Calculated properties

HSE12s gives NbTa2TiC4 in I-4m2 a mean density of states in a window of roughly ±0.2 eV centred on E_F of 0.272 states/eV per atom.

GGA-PBEsol gives PdCo2NiGe2 in P3m1 a mean density of states in a window of roughly ±0.2 eV centred on E_F of 0.710 states/eV per atom, a spin polarisation of the electronic states near the Fermi level of -18.33 %, a Hill shear modulus of 62.92 GPa, an E_Hill of 171.2 GPa, a c11 of 326.0 GPa and a c12 of 206.2 GPa.

PET-OMAD-S+D3(BJ) (machine-learned potential) predicts that a GaInBP3(010) slab in Cm (7.3 Å film) has a surface energy of 1.07 J/m².

LDA predicts that Bi2S2Te in R-3m (remark: doubtful) has a hole eff. mass (directional harmonic avg.) of 2.084 m_e.

LDA gives a Ge_As center (next to 2 Al and 2 B) in Al3B2As5 in Cm (1 in 25) (remark: doubtful: it includes the strain energy of another functional's geometry) a substitutional energy of 1.08 eV.

r²SCAN predicts that a Ga_In^× center (2-fold site) in Ga6In2N7Sb in Pm (32-atom cell) has a mean density of states in a window of roughly ±0.4 eV centred on E_F of 0.102 states/eV per atom.

r²SCAN-L predicts that Pd7SeTe8 in P3m1 (close pair) has a mean density of states in a window of roughly ±0.4 eV centred on E_F of 0.570 states/eV per atom.

r²SCAN predicts that a Va_Ga^× center (site 1 of 3) in Ga5InP6 in P-4m2 (24-atom cell) has a mean outward relaxation of the nearest neighbours around the defect of -0.039 Å and a largest atomic shift in the host crystal of 0.085 Å.

MS-PBEl predicts that a Ge_Zn center in CZTS (Cu2ZnSnS4) in I-4 (1 in 4) has a theoretical largest eigenvalue gap in the neighborhood of the Fermi level of 0.270 eV and a theoretical highest occupied to lowest unoccupied eigenvalue gap of 0.270 eV.

PET-OMat-S (machine-learned potential) gives the (11-20) surface of SrBeSbH in P3m1 (8.4 Å film) a surface energy of 0.64 J/m².

r²SCAN predicts that a WAs(110) slab in I41md (7.1 Å film) has a surface energy of 1.40 J/m².

LDA (VWN) predicts that WTi2Si2 in P4/mbm has a mean density of states in a window of roughly ±0.4 eV centred on E_F of 0.479 states/eV per atom.

HSE gives a Fe_Mn center in thortveitite-type manganese pyrophosphate in C2/m (1 in 8) (remark: not the ground state) a theoretical largest eigenvalue gap in the neighborhood of the Fermi level of 4.088 eV, a theoretical highest occupied to lowest unoccupied eigenvalue gap of 4.088 eV, a total magnetization of the cell of 39 Bohr magnetons and a maximum site-projected spin moment of 4.449 Bohr magnetons.

GGA-PBEsol gives an AgBa5(110) slab in P4/mmm (8.8 Å film) a work function φ of 2.38 eV.

PBEsol+D3(BJ) predicts that a H_i^× center in ZnBeTe2 in P-4m2 (32-atom cell) (remark: doubtful) has a theoretical largest eigenvalue gap in the neighborhood of the Fermi level of 0.477 eV.

r²SCAN predicts that CaBaLi2P2 in P-3m1 has a lattice constant a of 4.421 Å and a unit-cell edge length c of 7.825 Å.

HSE gives an Al_Y^× center in AlZnYLa in F-43m (32-atom cell, from the pure elements) (remark: doubtful: it includes the strain energy of another functional's geometry) a formation enthalpy of 0.95 eV.

HSE gives the (010) face of diiron carbide (Fe2C) in Pbcm (4.9 Å film) a mean density of states in a window of roughly ±0.2 eV centred on E_F of 0.213 states/eV per atom, a spin polarisation of the electronic states near the Fermi level of -18.60 % and a maximum site-projected spin moment of 3.127 Bohr magnetons.

GGA-PBEsol gives a N_i^× center in Ga5Pd in I4/mcm (24-atom cell) a mean density of states in a window of roughly ±0.4 eV centred on E_F of 0.246 states/eV per atom.

optB88-vdW gives a Va_Pt^× center (site 5 of 5) in Pt14HfMg in P4/mmm (32-atom cell, from the pure elements) (remark: doubtful: it includes the strain energy of another functional's geometry) a formation enthalpy of 1.10 eV.

HSE12s+SOC gives an AgRuScY(110) slab in P4mm (11.7 Å film) a work function φ of 3.58 eV.

HSE predicts that a N_O center (site 1 of 3) in ruthenium dioxide (RuO2) in C2/m (1 in 24) has a mean density of states in a window of roughly ±0.4 eV centred on E_F of 0.243 states/eV per atom.

LAK predicts that a La_W center (12-fold site) in A15 tungsten (6.25% La) has a mean density of states in a window of roughly ±0.4 eV centred on E_F of 0.617 states/eV per atom.

rVV10 predicts that arsenic (As) in P-3m1 has a cell volume per atom of 26.2 Å³ per atom. In the lab, As (R-3m) shows a volume of 21.30 Å³/atom (4 K, diffraction).